First-principles data

formula	space group	case	functional	remark	result	lab value
SrO2	Pa-3	-	SevenNet-0 (machine-learned potential)	-	volume 15.9 Å³/atom	SrO2 (I4/mmm): volume 13.76 Å³/atom (diffraction)
SrSe	R3m	-	evGW0@r²SCAN	-	calculated smallest direct gap 4.013 eV	SrSe (phase not stated): smallest direct gap 4.47 eV (2 K, at X)
YTeBr	No. 129	-	DFT (r2SCAN)	-	lowest optical phonon at the zone centre (negative if imaginary) 69.18 cm⁻¹; mean lattice thermal conductivity at 300 K 1.757 W/(m K); lattice thermal conductivity across the c axis at 300 K 1.936 W/(m K); mean lattice thermal conductivity at 300 K with a single isotope of each element 1.764 W/(m K)	-
ZrTi3Ag2Cu2	No. 107	-	DFT (r2SCAN)	-	density 7.352 g/cm³; mean distance to the nearest neighbour 2.706 Å; lattice constant a 4.554 Å; lattice constant c 12.58 Å; mean distance from Ti to its 14 nearest neighbours 2.965 Å; mean distance from Zr to its 14 nearest neighbours 3.010 Å	-
MnGaSi	I4/mmm	-2% biaxial strain in the (001) plane	DFT (r2SCAN)	-	strain normal to the (001) plane 1.401 %	-
BaHfSe3	No. 2	-	optPBE-vdW	-	energy of formation -1.70 eV/atom	-
La2PdIrIn4	Amm2	-	hybrid DFT (HSE06)	-	density of states within about 0.2 eV of the Fermi level 0.493 states/eV per atom	-
L12 TiPd3	-	(111) biaxial strain, ε = -1.5%	hybrid DFT (HSE06)	-	calculated band gap 0.00 eV	-
LaBrI2	No. 11	-	DFT (PBEsol)	-	transverse speed of sound in a polycrystal 1.602 km/s; elastic Debye temperature 162.3 K	-
Zr2TiPd2In3	No. 38	-	DFT (r2SCAN)	-	density of states within about 0.2 eV of the Fermi level 0.525 states/eV per atom; spin polarisation near the Fermi level 10.91 %; largest spin moment on one atom 0.591 μB	-
Hf2SnPtS8	No. 156	-	optB88-vdW	doubtful: it includes the strain energy of another functional's geometry	energy of formation -1.15 eV/atom	-
YTi2Ga4	No. 139	-	DFT (PBEsol)	doubtful: the average over energy may be far from the value at the Fermi level itself, and can even change the other way	density of states within about 0.2 eV of the Fermi level 0.792 states/eV per atom	-
Hf2CN4	No. 164	-	TPSS	-	volume 12.3 Å³/atom	-
HfMgAl2	No. 123	same cell size and shape as HfZnAl2	revTPSS	-	calculated band gap 0.00 eV	-
Sr2RhZn	No. 38	-	DFT (r2SCAN)	-	density 5.037 g/cm³; mean distance to the nearest neighbour 2.822 Å; lattice constant a 4.369 Å; lattice constant b 4.522 Å; lattice constant c 11.46 Å; mean distance from the Rh site to its 2 nearest neighbours 2.491 Å	-
Sc2YAl2N5	No. 166	-	DFT (PBEsol)	-	elastic constant C13 97.39 GPa; elastic constant C33 458.6 GPa; elastic constant C44 128.8 GPa; Poisson's ratio (Hill average) 0.240; longitudinal speed of sound in a polycrystal 9.108 km/s; transverse speed of sound in a polycrystal 5.328 km/s	-